Computed values

When tetragonal Ti₆Fe₂Zn intermetallic in I4/mmm, tetragonal is calculated with r2SCAN+rVV10, the crystal density is 5.87 g cm⁻³, the decomposition energy ΔEd (compound minus competing phases) is 39 meV/atom, the energy of cohesion is 4.69 eV/atom and the D(EF) is 0.76 per eV per atom.

We ran r2SCAN+rVV10 on monoclinic ClFPd in P2₁, monoclinic and found that its V/N is 18.0 Å³ per atom.

When orthorhombic Mn₂N₃Sb in Amm2, orthorhombic is calculated with GGA-PBE, the V/N is 12.7 Å³ per atom.

We ran HSE on tetragonal KO₆SbW in P4/nmm, tetragonal and found that its calculated band-gap energy is 3.95 eV.

We ran HSE on monoclinic lithium copper aluminum selenide (LiCuAl₂Se₄) in Pc, monoclinic and found that its V/N is 22.6 Å³ per atom.

We ran GGA-PBEsol on tetragonal NdCuGa₃ intermetallic in I4mm, tetragonal and found that its crystal density is 7.71 g cm⁻³ and its D(EF) is 0.26 per eV per atom.

When rhombohedral Ge₂STe in R3m, rhombohedral is calculated with GGA-PBE, the calculated minimum direct band gap is 0.71 eV.

We ran the RPA on formation and cohesion (on PBEsol's orbitals) on tetragonal YScPt₂ intermetallic in P4/mmm, tetragonal and found that its ΔEf^RPA is -1.23 eV/atom.

We ran r²SCAN on hexagonal strontium nickel silicide (Sr₂NiSi₃) in P6/mmm, hexagonal and found that its crystal density is 3.97 g cm⁻³, its energy of cohesion is 4.27 eV/atom and its D(EF) is 0.37 per eV per atom.

We ran r2SCAN+U on monoclinic CoGeNa₂O₄ in P2/c, monoclinic and found that its formation energy per atom is -1.80 eV/atom.

When Pb3Sb4O13 in R3m is calculated with r²SCAN, the crystal density is 7.59 g cm⁻³, the decomposition energy ΔEd (compound minus competing phases) is 9 meV/atom and the energy of cohesion is 4.30 eV/atom.

When rhombohedral B₆Cu₇S₆ in R3̄, rhombohedral is calculated with HSE, the calculated minimum direct band gap is 1.59 eV and the crystal density is 4.19 g cm⁻³.

We ran r2SCAN+D4 on orthorhombic As₂O₃ in Fdd2, orthorhombic and found that its formation energy per atom is -1.27 eV/atom. Experiment gives As4O6 (monoclinic, P21/c) a formation enthalpy of -313 kcal/mol (298 K).

We ran r²SCAN on Sr2ZrReO6 in C2/m and found that its crystal density is 6.87 g cm⁻³ and its energy of cohesion is 6.34 eV/atom.

When orthorhombic LaPdSn intermetallic in Imm2, orthorhombic is calculated with r²SCAN, the modulus of rigidity (G) is 30 GPa and the Young's modulus is 80 GPa.

When cubic ytterbium lead boride (Yb₃PbB) in Pm3̄m, cubic is calculated with r²SCAN, the V/N is 25.1 Å³ per atom.

When rhombohedral lithium osmium oxide (LiOsO₃) in R3̄c, rhombohedral is calculated with r²SCAN, the total magnetic moment per atom is 0.00 μ_B/atom.

When orthorhombic iron titanium oxide (FeTiO₃) in Pna2₁, orthorhombic is calculated with r2SCAN+U, the V/N is 10.2 Å³ per atom. When FeTiO3 (R-3) is measured, the volume is 10.53 Å³/atom (diffraction).

We ran r2SCAN0 on kyanite (Al₂O₅Si) and found that its calculated band-gap energy is 9.26 eV. Experiment gives it a band gap of 9.4 eV (kyanite, 300 K, normal-incidence specular reflectance).

When rhombohedral cesium bismuth fluoride (CsBiF₆) in R3̄, rhombohedral is calculated with GGA-PBE, the V/N is 21.4 Å³ per atom. When it is measured, the volume is 18.78 Å³/atom (diffraction).

When tetragonal sodium lanthanum titanium oxide (NaLaTi₂O₆) in P4mm, tetragonal is calculated with r²SCAN, the V/N is 11.7 Å³ per atom.

When cubic CsLiMoO₄ is calculated with r2SCAN0, the calculated band-gap energy is 7.32 eV. Measurements on it find an optical gap of 4.2 eV (single crystal, optical absorption edge).

We ran r²SCAN on Fe3Pt in R-3m and found that its decomposition energy ΔEd (compound minus competing phases) is 60 meV/atom.

When γ-MoNa₂O₄ is calculated with r²SCAN, the total magnetic moment per atom is 0.00 μ_B/atom.

When Hf3Ta2N3 in I4/mmm is calculated with r²SCAN, the total magnetic moment per atom is 0.00 μ_B/atom.

When tetragonal copper gallium selenide (CuGa₂Se₄) in P4̄2m, tetragonal is calculated with r²SCAN, the formation energy per atom is -0.54 eV/atom.

When post-perovskite F₃NaNi is calculated with r2SCAN+rVV10, the crystal density is 4.27 g cm⁻³, the decomposition energy ΔEd (compound minus competing phases) is 12 meV/atom and the energy of cohesion is 4.33 eV/atom.

We ran r²SCAN on tetragonal NbZn intermetallic in P4/mmm, tetragonal and found that its modulus of rigidity (G) is 75 GPa and its Young's modulus is 194 GPa.

When hexagonal F₅Lu₃SSe in P6₃mc, hexagonal is calculated with r2SCAN+rVV10, the V/N is 14.2 Å³ per atom.

We ran r²SCAN on rhombohedral cesium strontium neptunium oxide (CsSr₂NpO₆) in R3m, rhombohedral and found that its formation energy per atom is -2.79 eV/atom.

We ran r²SCAN on hexagonal copper vanadium oxide (CuVO₂) in P6₃/mmc, hexagonal and found that its V/N is 11.0 Å³ per atom.

When monoclinic B₆CaO₁₀ in Pm, monoclinic is calculated with r²SCAN, the V/N is 9.3 Å³ per atom.